{"compound": "ZnGeN2 (zinc germanium dinitride)", "space_group": "I-42d, No. 122", "system": "(110) slab, thickness t = 9.6 Å", "method": "SOGGA", "remark": "doubtful: it includes the strain energy of another functional's geometry", "surface energy σ [J/m2]": 1.90}
{"compound": "LaBr2 (lanthanum(II) bromide)", "space_group": "R3m, No. 160", "system": "ultrathin sheet, 2-layer stack", "method": "vdW-DF-C09", "mean density of states in a window of roughly ±0.2 eV centred on EF [states/eV per atom]": 1.419}
{"compound": "GeTiY", "space_group": "I4/mmm, No. 139", "method": "r²SCAN", "lattice constant a [Å]": 4.057, "c [Å]": 15.44, "experiment": "a = 4.049, c = 15.258 Å (diffraction)"}
{"compound": "La2BiTe", "space_group": "I41/amd", "system": "(110) surface, 9.2 Å film", "method": "r²SCAN+SOC", "surface energy σ [J/m2]": 0.85}
{"compound": "Ag2AlGaO4", "space_group": "I-4, No. 82", "system": "point defect H_i^{0}, 32-atom simulation cell, with respect to the elemental phases", "method": "DFT-LDA", "remark": "doubtful: it includes the strain energy of another functional's geometry", "energy of formation [eV]": -0.12}
{"compound": "MoSnTi", "space_group": "I4/mmm, No. 139", "method": "GGA-PBEsol", "mean atomic volume [Å³ per atom]": 18.6}
{"compound": "Mo3Si4Zr2", "space_group": "P21/c, No. 14", "system": "point defect Ar_i^{0}, 36-atom simulation cell, with respect to the elemental phases", "method": "PET-MAD-S 1.6 (machine-learned potential)", "energy of formation [eV]": 9.87}
{"compound": "InPd2RhSn2Y3 (110)", "space_group": "Amm2, No. 38", "system": "thickness t = 7.1 Å", "method": "AM05", "mean density of states in a window of roughly ±0.2 eV centred on EF [states/eV per atom]": 0.543}
{"compound": "GaGeNaO4", "space_group": "I-4, No. 82", "system": "point defect F_i^{0}, 35-atom simulation cell, with respect to the elemental phases", "method": "GGA-PBEsol", "energy of formation [eV]": -0.09}
{"compound": "V4W5 (100)", "space_group": "I4/mmm, No. 139", "system": "thickness t = 9.2 Å", "method": "vdW-DF", "net spin moment [Bohr magnetons per atom]": 0.41}
{"compound": "Bi2GaHf6", "space_group": "P-62m, No. 189", "method": "r²SCAN+SOC", "calculated VBM–CBM gap [eV]": 0.00}
{"compound": "Al3In2P5", "space_group": "C2, No. 5", "system": "point defect Ge_In, 1 in every 6 substituted", "method": "GGA-PBEsol", "remark": "doubtful: the moment doesn't fit the electron count, so bands are partly filled on this k-mesh", "net spin magnetisation per cell [Bohr magnetons]": 0.791, "largest atomic spin magnetic moment [Bohr magnetons]": 0.105}
{"compound": "BiInPd2Sb", "space_group": "C2/m, No. 12", "method": "r²SCAN+SOC", "mean density of states in a window of roughly ±0.4 eV centred on EF [states/eV per atom]": 0.352}
{"compound": "AgSn3Zr5", "space_group": "P63/mcm, No. 193", "system": "point defect Cd_Ag, 1 in every 4 substituted", "method": "r²SCAN", "substitutional energy [eV]": -0.06}
{"compound": "Heusler Co2MnSi", "space_group": "Fm-3m, No. 225", "system": "point defect Ta_Mn, 1 in every 8 substituted", "method": "GGA-PBEsol", "lattice constant a [Å]": 5.599, "average nearest-neighbor distance at the 8-coordinate dopant site [Å]": 2.447, "relative variation of the volume per atom [%]": 2.148}
{"compound": "Mo2V3W3 (100)", "space_group": "Immm, No. 71", "system": "thickness t = 4.6 Å", "method": "HSE", "calculated VBM–CBM gap [eV]": 0.00}